First-principles data

[MACE-MPA-0 (machine-learned potential)] ordered In0.4Al0.6As (Imm2, No. 44): formation energy from the elements = -0.37 eV/atom
[DFT-PBE] rutile-type iridium oxide, nitrogen-for-oxygen substitution (N(O)), on 1 of 16 sublattice sites: ΔE_sub = 1.73 eV
[DFT-PBEsol] Al2Cu (10-10) (P-3m1, No. 164), thickness t = 9.8 Å: avg. NN distance rNN = 2.471 Å, vertical distance between the film's topmost and bottommost nuclei = 8.424 Å, closest atom–atom distance = 2.441 Å
[HSE06@PBE] PbSnO2 (P21/m): calculated band gap = 1.13 eV
[DFT-r2SCAN] SnPtS4, ultrathin sheet: electron affinity χ = 4.93 eV
[DFT (LDA)] Ru (Fm-3m), (001) surface, 15.2 Å film (remark: doubtful: it includes the strain energy of another functional's geometry): surface energy γ = 3.54 J/m²
[DFT-PBEsol] rock-salt LaTe (Fm-3m), Y substituting for La, 1 in 16 (remark: doubtful: it includes the strain energy of another functional's geometry): ΔE_sub = 0.53 eV
[DFT-PBEsol] rock-salt manganese(II) oxide (remark: not the ground state): density of electronic states g(E) within roughly 0.4 eV on either side of the Fermi level = 0.510 states/eV per atom, near-EF spin polarization = 25.53 %, largest local magnetic moment (spin contribution) = 4.124 μB; vs observed: ordered moment = 4.58 μB (for Mn)
[DFT-PBEsol] LaNi2Si (R-3m): unit cell dimension a = 3.973 Å, cell parameter along the c axis = 14.87 Å, calculated density = 6.970 g/cm^3, avg. NN distance rNN = 2.493 Å, closest atom–atom distance = 2.342 Å; vs observed: a = 4.026, c = 15.066 Å (SrCu2Ga type, rhombohedral, single crystal, 300 K, hexagonal setting, single-crystal XRD)
[DFT-HSE06] VSnS3Se (P21/m, No. 11), ultrathin sheet, 2-layer: largest local magnetic moment (spin contribution) = 1.159 μB
[DFT-PBE] GaAlP2 (P1), In substituting for Ga (site 1 of 4), 1 in 8 (remark: doubtful: it includes the strain energy of another functional's geometry): ΔE_sub = 0.38 eV
[SevenNet-l3i5 (machine-learned potential)] Y4As2S3 (P-6m2, No. 187): elastic stiffness coefficient c44 = 21.87 GPa, ν_VRH = 0.349, speed of sound (longitudinal, polycrystalline) = 4.808 km s⁻¹, polycrystalline transverse sound velocity = 2.317 km s⁻¹, Debye temperature from elastic constants = 262.6 K
[SCAN] B20 ruthenium monosilicide (0 0 1), thickness t = 7.0 Å (remark: doubtful: it includes the strain energy of another functional's geometry): surface energy γ = 2.38 J/m²
[DFT (LDA)] Co2Pd (P-3m1), Fe substituting for Co, 1 in 18: unit cell dimension a = 2.564 Å, cell parameter along the c axis = 6.151 Å, ⟨dNN⟩ (dopant site, 12-fold coordination) = 2.536 Å, ΔV_atom/V_atom = 0.148 %
[DFT-PBEsol] Nb2W3 (0 1 0) (Fmmm, No. 69), thickness t = 9.0 Å: avg. NN distance rNN = 2.710 Å, vertical distance between the film's topmost and bottommost nuclei = 6.817 Å, closest atom–atom distance = 2.652 Å
[DFT-PBE] ordered Ga0.5Al1.5O3 (R3, No. 146), neutral vacant aluminum site (Va(Al)) (site 1 of 3), 40-atom host supercell: net spin magnetic moment per cell = 2.999 μB, largest local magnetic moment (spin contribution) = 0.353 μB
[PET-OMAD-S (machine-learned potential)] NbSiC2 (R3m, No. 160): minimum optical phonon frequency ω_min at the Γ point (imaginary modes negative) = 142.6 cm⁻¹
[DFT-PBEsol] ZrGeSi4N8 (C2/m) (remark: doubtful): mh* (harmonic average over directions) = 0.646 m₀
[PBE+U] ZrTi3O8 (P2), P substituting for O (site 3 of 4), 1 in 16: net spin magnetic moment per cell = 1.001 μB, largest local magnetic moment (spin contribution) = 0.426 μB
[PET-OMAD-S (machine-learned potential)] tetragonal zirconium trialuminide: formation energy from the elements = -0.49 eV/atom; vs observed: formation enthalpy = -196 kJ/mol (Knudsen effusion)
[DFT-PBE] Li4Zn4AsP3 (P-43m, No. 215): formation energy from the elements = -0.56 eV/atom
[DFT-r2SCAN] ordered ZnSe0.5Te0.5 (P3m1, No. 156), aluminum-for-zinc substitution (Al(Zn)) (next to 1 Se and 3 Te), 25% Al substitution: unit cell dimension a = 4.294 Å, cell parameter along the c axis = 6.636 Å, ⟨dNN⟩ (dopant site, 4-fold coordination) = 2.580 Å, ΔV_atom/V_atom = 3.313 %
[DFT-PBE] spinel magnesium indium oxide, neutral vacant indium site (Va(In)), 28-atom host supercell: largest local magnetic moment (spin contribution) = 0.379 μB
[DFT-PBE] TaTiHf4Nb2Si8 (Cmmm): density of electronic states g(E) within roughly 0.4 eV on either side of the Fermi level = 0.508 states/eV per atom, highest zone-center phonon frequency of the computed cell = 360.7 cm⁻¹